Calculated properties

Within PBE+D4, a neutral Se monovacancy in chalcopyrite CuGaSe2 (I-42d) (relative to the pure elements, supercell of 32 atoms) (remark: doubtful: it includes the strain energy of another functional's geometry) is found to have a formation energy E_f of 2.64 eV.

YInN2(110) (P4/mmm) (d_slab = 9.5 Å) was studied in r2SCAN, where its γ_surf equals 0.96 J/m^2.

The (11-20) surface of MgS2 (R-3m) (7.9 Å film) was studied in rVV10, where its VBM depth below vacuum equals 5.34 eV.

Within LDA, zinc blende GaAs(110) (d_slab = 12.2 Å) is found to have an electron affinity of 4.41 eV. In the lab, it shows an electron affinity of 4.07 eV (single crystal, (110) face, photoelectric threshold minus gap).

Within r2SCAN, ordered AlP0.5As0.5 (Pmc21) is found to have a formation enthalpy of -0.68 eV atom⁻¹.

Within LDA, GaAl2As3(100) (I-4m2) (d_slab = 10.0 Å) is found to have an electron affinity of 4.51 eV.

A neutral W antisite on the Te site (site 2 of 3) in WMoSeTe3 (P3m1) (simulation box of 24 atoms) was studied in rev-vdW-DF2, where its calculated largest gap near E_F equals 0.302 eV and its calculated HOMO-LUMO gap equals 0.000 eV.

Within r2SCAN, TiNbSi4(100) (Pmma) (d_slab = 5.4 Å) (remark: doubtful: it includes the strain energy of another functional's geometry) is found to have a γ_surf of 1.63 J/m^2.

Within AM05, a neutral Li interstitial defect in Bi2RuFeO6 (R3) (relative to the pure elements, supercell of 30 atoms) (remark: not the ground state; doubtful: it includes the strain energy of another functional's geometry) is found to have a formation energy E_f of -0.75 eV.

A (110)-oriented surface of stishovite (SiO2) (P42/mnm) (d_slab = 15.0 Å) was studied in HSE06@PBE, where its calculated energy gap equals 5.84 eV. In experiments on bulk SiO2 (P42/mnm), the optical gap is 8.75 eV (single crystal, 290 K, optical absorption threshold).

Within PBE+U, CdZn3SO3 (Pm) is found to have a harmonic average of the effective mass of holes over crystal directions of 0.461 m0.

Fe2PtPd(110) (Pmmm) (d_slab = 6.5 Å) was studied in PBEsol, where its average distance from each atom to its closest neighbor equals 2.595 Å, its z_max − z_min of the slab's atomic positions equals 4.360 Å and its closest atom–atom distance equals 2.580 Å.